First-principles data

With r²SCAN+U, we obtain for tetragonal MgFeAlO4 in P4122, tetragonal a gap slope with pressure of 6.8 meV/GPa, a computed gap slope with log volume of -1.35 eV, a computed least direct gap slope with log volume of -1.37 eV, a log moment slope with log volume of 0.03 and a hydrostatic bulk modulus of 198 GPa.

With r²SCAN+rVV10, we obtain for tetragonal Sr4Bi2O in I4/mmm, tetragonal a gap slope with pressure of -35.2 meV/GPa, a computed gap slope with log volume of 1.53 eV, a computed least direct gap slope with log volume of 1.42 eV and a hydrostatic bulk modulus of 43.3 GPa.

With r²SCAN+rVV10, we obtain for AgGaTeS in I212121 a gap slope with pressure of 39.2 meV/GPa, a computed gap slope with log volume of -2.09 eV, a computed least direct gap slope with log volume of -3.48 eV and a hydrostatic bulk modulus of 53.3 GPa.

Calculations on orthorhombic CsSmCdTe3 in Cmcm, orthorhombic with r²SCAN+rVV10 (remark: 4f levels left out) yield a gap slope with pressure of -107 meV/GPa, a computed gap slope with log volume of 2.15 eV, a computed least direct gap slope with log volume of 1.04 eV and a hydrostatic bulk modulus of 20.0 GPa.

With DFT (r2SCAN), we obtain for zircon-type lanthanum orthophosphate a gap slope with pressure of 51.3 meV/GPa, a computed gap slope with log volume of -6.05 eV, a computed least direct gap slope with log volume of -6.05 eV and a hydrostatic bulk modulus of 118 GPa. When LaPO4 (P21/c) is measured, the bulk modulus is 117 GPa (polycrystal).

With r²SCAN+U, we obtain for monoclinic MgMn3TiO8 in Cm, monoclinic a gap slope with pressure of -8.6 meV/GPa, a computed gap slope with log volume of 1.12 eV, a computed least direct gap slope with log volume of 0.62 eV, a log moment slope with log volume of 0.28 and a hydrostatic bulk modulus of 131 GPa.

Calculations on tetragonal BaSm2PtO5 in P4/mbm, tetragonal with DFT (r2SCAN) (remark: 4f levels left out) yield a gap slope with pressure of 5.7 meV/GPa, a computed gap slope with log volume of -0.81 eV, a computed least direct gap slope with log volume of -1.41 eV and a hydrostatic bulk modulus of 143 GPa.

With r²SCAN+rVV10, we obtain for orthorhombic Ba2InAsSe5 in Cmc21, orthorhombic a gap slope with pressure of 14.5 meV/GPa, a computed gap slope with log volume of -0.62 eV, a computed least direct gap slope with log volume of -0.25 eV and a hydrostatic bulk modulus of 42.7 GPa.

Calculations on Ag2ZnCoF6 in P21/c with r²SCAN+U yield a gap slope with pressure of -3.0 meV/GPa, a computed gap slope with log volume of 0.30 eV, a computed least direct gap slope with log volume of 0.30 eV, a log moment slope with log volume of 0.00 and a hydrostatic bulk modulus of 99.3 GPa.

Calculations on AgZn2AlS4 in I-42m with DFT (r2SCAN) yield a gap slope with pressure of 55.5 meV/GPa, a computed gap slope with log volume of -4.19 eV, a computed least direct gap slope with log volume of -4.19 eV and a hydrostatic bulk modulus of 75.5 GPa.

Calculations on tetragonal Cs5CuO2Se in P4/mmm, tetragonal with r²SCAN+rVV10 yield a gap slope with pressure of 39.6 meV/GPa, a computed gap slope with log volume of -0.92 eV, a computed least direct gap slope with log volume of -0.91 eV and a hydrostatic bulk modulus of 23.2 GPa.

With DFT (r2SCAN), we obtain for tetragonal Nb2Co2GaBi in I-42d, tetragonal a gap slope with pressure of 4.6 meV/GPa, a computed gap slope with log volume of -0.76 eV, a computed least direct gap slope with log volume of -0.76 eV and a hydrostatic bulk modulus of 163 GPa.

With DFT (r2SCAN), we obtain for trigonal Ba3ZnRu2O9 in P-3m1, trigonal a gap slope with pressure of -5.5 meV/GPa, a computed gap slope with log volume of 0.83 eV, a computed least direct gap slope with log volume of 0.64 eV, a log moment slope with log volume of 0.39 and a hydrostatic bulk modulus of 150 GPa.

Calculations on orthorhombic Gd2TeO6 in P212121, orthorhombic with DFT (r2SCAN) yield a gap slope with pressure of 36.4 meV/GPa, a computed gap slope with log volume of -4.98 eV, a computed least direct gap slope with log volume of -5.34 eV, a log moment slope with log volume of 0.01 and a hydrostatic bulk modulus of 137 GPa.

With r²SCAN+rVV10, we obtain for MnInSn2S5 in P21 a gap slope with pressure of -98.7 meV/GPa, a computed gap slope with log volume of 2.45 eV, a computed least direct gap slope with log volume of 1.88 eV, a log moment slope with log volume of 0.01 and a hydrostatic bulk modulus of 24.8 GPa.

With r²SCAN+rVV10, we obtain for orthorhombic K2P3 in Fmmm, orthorhombic a gap slope with pressure of -26.2 meV/GPa, a computed gap slope with log volume of 0.55 eV, a computed least direct gap slope with log volume of 0.55 eV and a hydrostatic bulk modulus of 20.9 GPa.

Calculations on monoclinic Sb3O2F5 in P2/c, monoclinic with r²SCAN+rVV10 yield a gap slope with pressure of -58.3 meV/GPa, a computed gap slope with log volume of 1.36 eV, a computed least direct gap slope with log volume of 1.36 eV and a hydrostatic bulk modulus of 23.4 GPa.

Calculations on InTeBr in P21/c with r²SCAN+rVV10 yield a gap slope with pressure of -76.5 meV/GPa, a computed gap slope with log volume of 1.22 eV, a computed least direct gap slope with log volume of 1.22 eV and a hydrostatic bulk modulus of 16.0 GPa.

With r²SCAN+U, we obtain for orthorhombic Na2CoGeO4 in Pmn21, orthorhombic a gap slope with pressure of 21.4 meV/GPa, a computed gap slope with log volume of -1.69 eV, a computed least direct gap slope with log volume of -1.69 eV, a log moment slope with log volume of 0.03 and a hydrostatic bulk modulus of 79.2 GPa.

With r²SCAN+rVV10, we obtain for Ba2SiTe2Se2 in P21/m a gap slope with pressure of -50.6 meV/GPa, a computed gap slope with log volume of 1.53 eV, a computed least direct gap slope with log volume of 0.85 eV and a hydrostatic bulk modulus of 30.2 GPa.

With DFT (r2SCAN), we obtain for monticellite (calcium magnesium orthosilicate) in Pnma, orthorhombic a gap slope with pressure of 51.5 meV/GPa, a computed gap slope with log volume of -5.65 eV, a computed least direct gap slope with log volume of -5.65 eV and a hydrostatic bulk modulus of 110 GPa. In the lab, CaMgSiO4 (Pnma) shows a bulk modulus of 113.4 GPa (monticellite, 298 K).

Calculations on orthorhombic Sr2TaN3 in Cmc21, orthorhombic with DFT (r2SCAN) yield a gap slope with pressure of 42.0 meV/GPa, a computed gap slope with log volume of -3.71 eV, a computed least direct gap slope with log volume of -2.92 eV and a hydrostatic bulk modulus of 88.3 GPa.

With r²SCAN+rVV10, we obtain for monoclinic Ba3Se2S in C2/c, monoclinic a gap slope with pressure of -37.6 meV/GPa, a computed gap slope with log volume of 1.60 eV, a computed least direct gap slope with log volume of 2.04 eV and a hydrostatic bulk modulus of 42.4 GPa.

With r²SCAN+rVV10, we obtain for C12H11BrO4 in P-1 a gap slope with pressure of -151 meV/GPa, a computed gap slope with log volume of 1.89 eV, a computed least direct gap slope with log volume of 1.89 eV and a hydrostatic bulk modulus of 12.6 GPa.